Calculated properties

C, sheet, +1% uniaxial strain in its plane, at right angles to a shortest lattice vector by non-SCC DFTB+LJ (tight binding) → lowest Γ-point phonon frequency excluding acoustic modes (imaginary reported as negative) 838.2 cm⁻¹
Ni3Te2 in P21/m, +0.5% biaxial strain in the (001) plane by DFT-PBEsol → a-axis length 6.032 Å, unit-cell parameter b 3.759 Å, c-axis lattice parameter 7.385 Å, mass density 8.558 g cm⁻³, nearest-neighbor distance averaged over all atoms 2.510 Å, minimum distance from Ni to its nearest neighbors 2.477 Å [observed: Ni3Te2 (P21/m): a = 7.538, b = 3.793, c = 6.088 Å (database entry of the structure in J. Alloys Compd. 376, on the paper's own axes)]
orthorhombic Rb₂PbO₃ in No. 63 by MACE-MPA-0 (machine-learned potential) → lowest Γ-point phonon frequency excluding acoustic modes (imaginary reported as negative) -46.57 cm⁻¹
hexagonal BN in No. 187, (0001)-plane biaxial strain: -3% by GFN1-xTB (tight binding) → calculated smallest direct gap 4.215 eV [observed: BN (hexagonal (layered), P63/mmc): smallest direct gap 6.42 eV (film, 300 K, photocurrent excitation spectroscopy)]
tetragonal CaTiO3 in I4/mcm by DFT-PBE → calculated energy band gap 2.31 eV [observed: CaTiO3 (Pnma): band gap 3.2 eV (powder, 295 K, UV-vis absorption)]
hexagonal La₂Ni₈GaCu in No. 187 by DFT-PBEsol → mass density 8.601 g cm⁻³, nearest-neighbor distance averaged over all atoms 2.495 Å, a-axis length 5.028 Å, c-axis lattice parameter 7.765 Å, average nearest-neighbor distance at the 6-coordinate Cu site 2.442 Å
trigonal ZnCdHgSe₃ in No. 156 by DFT-PBEsol → volume 26.4 Å3/atom
rhombohedral GaB₃As₄ in No. 160 by DFT-PBEsol → volume 16.0 Å3/atom
monoclinic GeSiO₄ in No. 4, (001)-plane biaxial strain: -0.5% by rVV10 (remark: doubtful: it includes the strain energy of another functional's geometry) → E(ε) − E(0) -0.680 meV per atom
trigonal HfPtSe₃Te in No. 156 by PBE+D3(BJ) → average DOS within approximately ±0.2 eV of the Fermi level 0.199 states/eV per atom
hexagonal WMoS₂Se₂ in No. 187, external pressure of 8 GPa by PBE+D3(BJ) → a-axis length 3.145 Å, c-axis lattice parameter 11.72 Å, mass density 8.296 g cm⁻³, nearest-neighbor distance averaged over all atoms 2.444 Å, minimum distance from Se to its nearest neighbors 2.502 Å, distance from Se to its farthest first-shell neighbor 2.502 Å
monoclinic NaRb₃H₄ in No. 5 by PET-MAD-S 1.6 (machine-learned potential) → transverse elastic wave velocity in the polycrystal 1.965 km s⁻¹, ΘD (elastic) 226.4 K
D022 NbPd3 in I4/mmm, +1.2% biaxial strain in the (100) plane by DFT-r2SCAN → average DOS within approximately ±0.2 eV of the Fermi level 0.457 states/eV per atom, mean Fermi velocity ⟨vF⟩ 4.737 10⁵ m/s, E(ε) − E(0) 3.111 meV per atom, average of the two in-plane principal stresses (tension taken as positive) 2.679 GPa
orthorhombic Al₃P₂As in No. 25, shear strain of +3.6% between the [001] and [100] directions by DFT-PBE → hole effective mass (harmonic mean over directions) 0.317 m₀, E(ε) − E(0) 5.034 meV per atom, τ 2.065 GPa
monoclinic NaFeW₂O₈ in No. 13 by PBE+U → highest spin moment of any atom 4.320 μB [observed: ordered moment 4.5 μB (single crystal, for Fe, 1.6 K, single-crystal neutron diffraction)]
orthorhombic VMo₃S₈ in No. 44 by GFN1-xTB (tight binding) (remark: doubtful: it relaxed to a cell whose proportions differ from the given one's by over 8%) → volume 17.2 Å3/atom
trigonal VMnAlC in No. 156, P3m1 site ordering, fraction of unlike pairs = 33% by MACE-MPA-0 (machine-learned potential) → volume 11.5 Å3/atom
beta-Zr₂N₂S, uniaxial [11̄00] strain of -1.5% by DFT (LDA) → lowest Γ-point phonon frequency excluding acoustic modes (imaginary reported as negative) 74.41 cm⁻¹, orientationally averaged electronic relative permittivity εr,∞ 9.840, n_avg (long-wavelength limit, mean over directions) 3.137
trigonal Ta₂CoCuSn₂ in No. 156 by PET-OMat-S (machine-learned potential) → formation enthalpy 0.06 eV per atom
beta-MoGe₂, +1% (001) biaxial strain, out-of-plane dimension fixed by DFT-PBEsol → nearest-neighbor distance averaged over all atoms 2.671 Å, minimum distance from Mo to its nearest neighbors 2.704 Å, distance from Mo to its farthest first-shell neighbor 2.769 Å
orthorhombic Ru₃Ir in No. 25, (001)-plane biaxial strain: +4.5% by DFT-PBE → a-axis length 2.851 Å, unit-cell parameter b 4.511 Å, c-axis lattice parameter 4.612 Å, mass density 13.87 g cm⁻³, nearest-neighbor distance averaged over all atoms 2.707 Å, minimum distance from Ir to its nearest neighbors 2.710 Å
trigonal La₂YAlO₆ in No. 156 by HSE06@PBE → calculated energy band gap 3.97 eV
orthorhombic Fe₂PtNi in No. 47 by RPBE → net magnetic moment μ 1.71 μ_B/atom
rhombohedral NaAgClBr in No. 160 by DFT-PBE → volume 24.4 Å3/atom
monoclinic GeSi₅N₈ in No. 6, uniaxial [010] strain of +1% by HSE06@PBE → calculated energy band gap 5.29 eV
GaTe, ultrathin sheet by DFT-HSE06 → E_vac − E_VBM 5.72 eV
orthorhombic PtNiGe₂ in No. 26, uniaxial [100] strain of -0.5% by PET-OMat-S (machine-learned potential) → volume 15.2 Å3/atom
monoclinic ZrWMo₂N₄ in No. 10, external pressure of 1.5 GPa by DFT-r2SCAN → distance from Mo to its farthest first-shell neighbor 2.225 Å, (V − V0)/V0 -0.445 %
hexagonal Hf₄VN₃ in No. 194 by DFT-PBEsol → formation enthalpy -1.40 eV per atom
monoclinic VSnAs₂Cl₂ in No. 10, external pressure of 0.5 GPa by rVV10 → volume 22.6 Å3/atom
TaHf2C2Si in P3m1 by DFT-r2SCAN → average DOS within approximately ±0.4 eV of the Fermi level 0.305 states/eV per atom
monoclinic TaNb₂VO₁₀ in No. 6, external pressure of 1.5 GPa by PBE+U → calculated energy band gap 1.07 eV